Simulation summary

crystal; space group; case; expt.; theory; remark; result
Cl4Cu2KLi; I222; neutral vacant chlorine site (Va_{Cl}), calculated in a cell of 32 atoms; -; MS1; doubtful: the result may have an error that comes from the set-up or the analysis; maximum spin magnetic moment on a single atom 0.169 μ_B
monoclinic wolframite-type CuWO4; P2/c; -; CuWO4 (triclinic cuproscheelite, P-1): ordered moment 0.67 μB (for Cu); DFT (r2SCAN); not the ground state; maximum spin magnetic moment on a single atom 0.707 μ_B
CaFeGaO4; Cmcm; -; -; DFT (r2SCAN); -; maximum spin magnetic moment on a single atom 3.830 μ_B
Ta2VO6; P42/mnm; -; -; DFT-PBEsol; "not the ground state; doubtful: the moment doesn't fit the electron count, so bands are partly filled on this k-mesh"; maximum spin magnetic moment on a single atom 1.950 μ_B
FeNb2O6 (0 0 1) surface; C2/m; film thickness 6.0 Å; -; hybrid DFT (HSE06); -; maximum spin magnetic moment on a single atom 3.522 μ_B
AsEuRbS3; P2_1/c; -; -; DFT-PBEsol; -; maximum spin magnetic moment on a single atom 6.776 μ_B
F3KMn; -; (100) film, t ≈ 9 Å, outermost F atoms replaced with Br; -; hybrid DFT (HSE06); -; maximum spin magnetic moment on a single atom 4.444 μ_B
Bi2CeLi3; P-3m1; -; -; SCAN+rVV10; -; maximum spin magnetic moment on a single atom 1.026 μ_B
AlCrHfRu (1 1 0) surface; F-43m; film thickness 6.6 Å; -; AM05; -; maximum spin magnetic moment on a single atom 3.201 μ_B
FeO5PZn; P-1; -; -; DFT (r2SCAN); -; maximum spin magnetic moment on a single atom 3.944 μ_B
rhombohedral CoLa2MnO6 (11-20) surface; -; film thickness 10.9 Å; -; r2SCAN+rVV10; -; maximum spin magnetic moment on a single atom 2.751 μ_B
CrSnO4; I-4m2; (100) surface, 7.6 Å film; -; DFT-PBEsol; -; "maximum spin magnetic moment on a single atom 1.681 μ_B; density of states N(E) averaged over approximately EF ± 0.2 eV 0.244 states/eV per atom; degree of spin polarisation around EF 99.99 %"
cubic Mg3N2; -; tungsten substitutional on magnesium (W_{Mg}), 1-in-24 replacement; -; hybrid DFT (HSE06); doubtful; maximum spin magnetic moment on a single atom 0.861 μ_B
YCoF5; C2/c; -; -; r2SCAN+rVV10; -; maximum spin magnetic moment on a single atom 2.684 μ_B
AuSiY; -; (001) film, thickness t ≈ 12 Å (ordered-cell indices), Nd substitution at the outermost Y sites; -; DFT-PBEsol; -; maximum spin magnetic moment on a single atom 3.462 μ_B
Cs2U2O7; C2/m; neutral O vacancy (4-fold site), 33-atom cell; -; DFT-PBEsol; -; maximum spin magnetic moment on a single atom 0.750 μ_B
Ag2NiO2Se2Sr2; I4/mmm; -; -; hybrid DFT (HSE06); -; maximum spin magnetic moment on a single atom 1.727 μ_B
MnS2; -; sheet; -; DFT (LDA); doubtful: the moment doesn't fit the electron count, so bands are partly filled on this k-mesh; maximum spin magnetic moment on a single atom 2.428 μ_B
IrMnO4; I4_1md; -; -; HLE17; doubtful: the moment doesn't fit the electron count, so bands are partly filled on this k-mesh; maximum spin magnetic moment on a single atom 3.095 μ_B
CuFeO3 (0001) surface; R-3; film thickness 13.6 Å; -; DFT (r2SCAN); not the ground state; maximum spin magnetic moment on a single atom 1.995 μ_B
ILaNiO6 (11-20) surface; P312; film thickness 7.8 Å; -; r2SCAN+rVV10; -; maximum spin magnetic moment on a single atom 0.869 μ_B
AsMnRu2; P4/mmm; neutral interstitial hydrogen atom (H_{i}), calculated in a cell of 32 atoms; -; DFT-PBEsol; doubtful: two programs disagree under PBEsol; maximum spin magnetic moment on a single atom 3.289 μ_B
MnS6Ti2; C2/m; -; -; r2SCAN+rVV10; -; maximum spin magnetic moment on a single atom 3.046 μ_B
GdO3Sc; P2_1/m; -; -; HSE12s; -; maximum spin magnetic moment on a single atom 6.949 μ_B
MgO6V2Zr; R3; -; -; r2SCAN+rVV10; -; maximum spin magnetic moment on a single atom 1.647 μ_B
Al3Fe4Ta; P4/mmm; neutral antisite tantalum on the aluminum sublattice (Ta_{Al}) (next to 5 Al, 8 Fe and 1 Ta), calculated in a cell of 32 atoms; -; r2SCAN+rVV10; doubtful; maximum spin magnetic moment on a single atom 2.073 μ_B
Fr4TeO5; I4; Nb substituting for Te, 1 in 4; -; DFT (r2SCAN); doubtful: the cell's symmetry or starting geometry may have kept it from a lower structure; maximum spin magnetic moment on a single atom 0.259 μ_B
FeIO6Rb (11-20) surface; P312; film thickness 7.5 Å; -; DFT (r2SCAN); -; maximum spin magnetic moment on a single atom 4.005 μ_B
CoMgO3 (10-11) surface; R-3; film thickness 8.1 Å; -; r2SCAN+rVV10; -; maximum spin magnetic moment on a single atom 2.041 μ_B
NiBiF5; C2/c; -; -; DFT-PBEsol; not the ground state; maximum spin magnetic moment on a single atom 1.668 μ_B
AlNiS2 (1 1 0) surface; I-42d; film thickness 7.3 Å; -; hybrid DFT (HSE06); -; maximum spin magnetic moment on a single atom 0.977 μ_B
NbO6TaV; Cm; -; -; LDA+U; -; maximum spin magnetic moment on a single atom 2.659 μ_B